With PBE0-1/3, we obtain for W₃Te₅Se [Cm, monoclinic] a calculated bandgap of 2.4 eV. With GFN1-xTB (tight binding), we obtain for Ga5As4Sb [I-4m2] an average volume per atom of 25 A^3/atom. With PET-OMat-S (machine-learned potential), we obtain for Pd₃NiSi₂ [P4̄m2, tetragonal] a formation enthalpy of -0.5 eV per atom. Calculations on CoNi₅ [P4/mmm, tetragonal] (+1.6% uniaxial strain along [110]) with HSE03 (remark: doubtful: the cell isn't fully relaxed) yield an average volume per atom of 11 A^3/atom. With WC, we obtain for ScSnIO₆ [P312, trigonal] (remark: doubtful: it relaxed to a cell whose proportions differ from the given one's by over 8%) a reciprocal of the direction-averaged inverse hole effective mass of 2.129 mₑ. With r²SCAN, we obtain for Hf₂ZrIr₆Pt₃ [C2/m, monoclinic] (-1.5% biaxial strain in the (001) plane) a density of states within about 0.4 eV of the Fermi energy of 0.453 states/eV per atom, an E(ε) − E(0) of 14.44 meV per atom and a ⟨σ∥⟩ (tension positive) of -10.29 GPa. With HSE06, we obtain for ordered PbS₀.₅Se₀.₅ [I4₁/amd, tetragonal] (at 3 GPa) a lowest Γ-point phonon frequency excluding acoustic modes (imaginary reported as negative) of 37.10 cm^-1. Calculations on ZnSnF6 [R-3] with GW (G0W0@r2SCAN) yield a calculated lowest direct band-gap energy E_dir of 8.133 eV. With LDA, we obtain for HfSiO₄ (hafnium orthosilicate) [I4₁/amd, tetragonal] (+1% biaxial strain in the (100) plane) an average volume per atom of 11 A^3/atom. As measured, unstrained HfSiO4 (I41/amd) has a volume of 10.73 Å³/atom (diffraction). With PBEsol, we obtain for Mg₂TiGeO₆ [C2/m, monoclinic] an average volume per atom of 9 A^3/atom. Calculations on Pb₂CdSnSe₄ [R3m, rhombohedral] (+1.6% uniaxial strain along [0001]) with HSE06 (remark: without LO-TO splitting) yield an ω_max(Γ) of 162 cm^-1. With PET-OMat-S (machine-learned potential), we obtain for Ca₃La₃AlGa₂Si₃ [C2, monoclinic] a Hill-averaged shear modulus GH of 30.54 GPa, a Young's modulus E in the Hill approximation of 76.55 GPa, a max. Γ phonon freq. (computed cell) of 320.7 cm^-1, a mixing energy relative to CaLaGaSi and CaLaAlSi in the Amm2 structure of 0.279 meV per atom, a Poisson's ratio (Hill) of 0.253 and a longitudinal wave speed cL in a polycrystal of 4.729 km/s. With GW (G0W0@HSE06), we obtain for ordered In₁.₅Al₀.₅O₃ [P6̄m2, hexagonal] (-0.8% uniaxial strain along [11-20]) a calculated lowest direct band-gap energy E_dir of 3.774 eV. Calculations on ordered Hg₀.₇₅Zn₀.₂₅Te [Pm, monoclinic] (-1.2% uniaxial strain along [100]) with PET-MAD-S 1.6+D3(BJ) (machine-learned potential) yield a lowest Γ-point phonon frequency excluding acoustic modes (imaginary reported as negative) of 13.42 cm^-1. Calculations on Nb5Hf [C2/m] with r²SCAN (remark: without LO-TO splitting) yield an ω_max(Γ) of 192 cm^-1. With PBEsol+D3(BJ), we obtain for Sr₂As₂O₂Te₂Se [C2/m, monoclinic] (remark: doubtful: it includes the strain energy of another functional's geometry) a formation enthalpy of -1.4 eV per atom. Calculations on CsLiZrF₆ [P312, trigonal] with r²SCAN yield an average volume per atom of 19 A^3/atom. With PBEsol, we obtain for Ta₂WTi₂ [I4mm, tetragonal] (remark: without LO-TO splitting) an ω_max(Γ) of 236 cm^-1. Calculations on KBiSSe [R3m, rhombohedral] with PBEsol yield a Hill-averaged shear modulus GH of 22.36 GPa, a Young's modulus E in the Hill approximation of 56.22 GPa, an elastic modulus C11 of 74.19 GPa, an elastic modulus C12 of 21.10 GPa and an elastic modulus C13 of 24.74 GPa. Calculations on BaLa₃Pd [I4mm, tetragonal] with HSE06 yield a formation enthalpy of -0.2 eV per atom. Calculations on Mn₃Sn₂Al [Cmmm, orthorhombic] with HSE06 (remark: not the ground state) yield an average volume per atom of 20 A^3/atom. With r2SCAN+rVV10, we obtain for CaCu₂Sn [R3̄m, rhombohedral] a formation enthalpy of -0.3 eV per atom. Calculations on AlInSbBi [Pmm2, orthorhombic] (-0.8% biaxial strain in the (010) plane) with r²SCAN (remark: without LO-TO splitting) yield an ω_max(Γ) of 299 cm^-1. With r²SCAN, we obtain for CaFe2O4-type strontium indate (+1.2% uniaxial strain along [001]) a largest In–ligand distance in the first coordination shell of 2.239 angstrom. Calculations on CsCuF₅ [Immm, orthorhombic] with PET-MAD-S 1.6 (machine-learned potential) yield a formation enthalpy of -1.9 eV per atom. Calculations on Cd₃Zn₃SeTe₅ [P3m1, trigonal] (at 1.5 GPa) with MACE-MPA-0 (machine-learned potential) yield an average volume per atom of 31 A^3/atom. With r²SCAN, we obtain for hexagonal-diamond germanium an average volume per atom of 23 A^3/atom. When Ge (Fd-3m) is measured, the volume is 22.64 Å³/atom (298 K, diffraction). Calculations on LaTi₂Ga₂ [I4/mmm, tetragonal] (on the lattice of LaSc2Ga2) with HSE06 (remark: doubtful; without LO-TO splitting) yield an ω_max(Γ) of 196 cm^-1. Calculations on MgTi3N [Pm-3m] with r²SCAN yield a density of states within about 0.2 eV of the Fermi energy of 0.603 states/eV per atom, an intraband plasma frequency ωp (isotropic average) of 3.240 eV and a ⟨ρλ⟩ (orientational average) of 15.04 10⁻¹⁶ Ω m². Calculations on Cs2Al2P2S [C2/m] with PET-OMat-S (machine-learned potential) yield a formation enthalpy of -0.8 eV per atom. Calculations on Ga2Al2As3P [R3m] with TASK yield a calculated lowest direct band-gap energy E_dir of 2.145 eV. With PBEsol, we obtain for Cs₃AsO₄ (cesium orthoarsenate) [P6₃, hexagonal] (remark: doubtful) a reciprocal of the direction-averaged inverse hole effective mass of 4.917 mₑ.